Tl2TiGe3O9 (P63/m): calculated and measured properties

Volume
- measured: 14.48 Å³/atom (diffraction)
- calculated, HSE06: 14.84 Å³/atom
- calculated, r²SCAN: 14.62 Å³/atom
- calculated, r2SCANh: 14.55 Å³/atom